## rock-salt potassium iodide
vdW-DF2 results
compressional wave velocity vp: 2.70 km s⁻¹
shear-wave speed: 1.49 km s⁻¹
Debye temperature (ΘD): 132 K
experiment: longitudinal speed of sound = 2.54 km/s (rock salt, single crystal, 298 K, Hill average of single-crystal constants, ultrasonic pulse), transverse speed of sound = 1.387 km/s (rock salt, single crystal, 298 K, Hill average of single-crystal constants, ultrasonic pulse), Debye temperature = 130.8 K (NaCl structure, 0 K, from elastic constants, low-temperature limit)

## rhenium tetraboride (ReB₄) (P6₃/mmc, No. 194)
PBE+D3 results
polycrystalline shear modulus G: 236 GPa
E (polycrystalline average): 570 GPa
polycrystalline Poisson's ratio ν: 0.207
elastic stiffness constant C11: 597 GPa
elastic stiffness constant C12: 133 GPa
elastic stiffness constant C13: 123 GPa

## A15 V₃Sn
HSE06 results
remark: in its own antiferromagnetic order
total magnetic moment per atom: 0.00 μ_B/atom

## α′-NaV₂O₅
PBE+U results
formation energy per atom: -2.42 eV atom⁻¹

## zinc-blende copper(I) bromide
r2SCAN results
highest vibrational frequency at Γ including longitudinal-transverse optical splitting: 158 cm^-1
LO phonon frequency at Γ: 158 cm^-1
experiment: zone-centre LO phonon = 169 cm⁻¹ (from spacing of broad-band emission structure, low temperature, luminescence phonon structure)

## Hg3AsS4Br (P63mc)
rVV10 results
cell volume per atom: 26.0 Å³/atom

## tetragonal bismuth oxyiodide (P4/nmm, No. 129)
RPBE results
remark: it relaxed far from the starting structure; the highest polar mode's
ωTO(Γ): 433 cm^-1

## Pb5Ge3O11 (P3)
r2SCAN0 results
bulk elastic modulus: 37 GPa
experiment: bulk modulus = 39.44 GPa (trigonal, single crystal, 298 K, Hill average of single-crystal constants, adiabatic, resonance)

## antifluorite lithium telluride
HSE06 results
cell volume per atom: 22.6 Å³/atom
experiment: volume = 22.93 Å³/atom (diffraction)

## orthorhombic perovskite neodymium gallate
vdW-DF3-opt2 results
remark: without LO-TO splitting
maximum zone-center phonon frequency (no LO-TO splitting): 659 cm^-1

## ZrSeS (P3m1, No. 156), on the r2SCAN+rVV10 structure
G0W0 from PBE results
calculated minimum direct band gap: 2.24 eV

## Li2GeO3 (Cmc21)
r2SCAN0 results
a: 9.534 Å
unit-cell edge length b: 5.414 Å
c-axis lattice parameter: 4.813 Å
experiment: a = 9.634, b = 5.481, c = 4.843 Å (diffraction, on the paper's own axes)